Simulation summary

Calculations on the Mg6SeS5(131) surface (C2/m) with r2SCAN meta-GGA yield an ionization potential of 5.72 eV.
Calculations on KNi10Si5 (P4/m) with r2SCAN meta-GGA yield a shear modulus of 49 GPa and a Young's modulus of 117 GPa.
With HSE06 hybrid DFT, we obtain for BaMo6O12 (R-3) a calculated band gap of 2.36 eV.
With r2SCAN+U, we obtain for LiCa7Fe8Te8O48 (P1) a formation energy of -1.75 eV/atom.
With r2SCAN meta-GGA, we obtain for a neutral O vacancy defect in Ac2Hf2O7 (Fd-3m) (at the O-rich extreme) a formation energy of 7.11 eV.
Calculations on SnGe3(SeO3)8 (R-3) with HSE06 hybrid DFT yield a calculated least direct gap of 5.16 eV and a calculated band gap with spin-orbit coupling of 5.07 eV.
Calculations on the Ni2FeTe4(001) surface (C2/m) (slab: large) with learned potential, on a structure that it relaxed and DFT didn't yield an adsorption energy of H by a learned potential, on a structure that it relaxed and DFT didn't of 0.55 eV, an adsorption energy of S by a learned potential, on a structure that it relaxed and DFT didn't of 0.73 eV and an adsorption energy of H less that of S by a learned potential, on a structure that it relaxed and DFT didn't of -0.18 eV.
Calculations on Ba3ZnSi2 (P21/c) with HSE06 hybrid DFT yield a volume of 37.9 Å³/atom.
Calculations on the CsSc3Te4(0001) surface (R-3m) with r2SCAN meta-GGA yield a work function of 1.69 eV.
Calculations on Sr9Lu3ScGa2O18 (P-3c1) (gap: HSE06, wavelength: 589, thickness: 500) with r2SCAN meta-GGA yield a calculated Kane energy of the transition across the least direct gap of 1.63 eV.
With r2SCAN+rVV10, we obtain for ZnIn2S4 (I-4) a formation energy of -0.81 eV/atom.
With r2SCAN meta-GGA, we obtain for La12Ru36Si23B (P-6m2) a shear modulus of 107 GPa and a Young's modulus of 269 GPa.
With r2SCAN meta-GGA, we obtain for Ru3Ir (R-3m) a shear modulus of 207 GPa and a Young's modulus of 520 GPa.
With revTPSS, we obtain for cubic Laves phase LaIr2 a volume of 18.6 Å³/atom. Experimentally, LaIr2 (Fd-3m) has a volume of 18.92 Å³/atom (diffraction).
With HSEsol, we obtain for Ba23PbMo8O48 (P-1) a formation energy of -2.62 eV/atom.
Calculations on Ni2Zn14Si17P31 (P2) with r2SCAN meta-GGA yield a volume of 18.7 Å³/atom.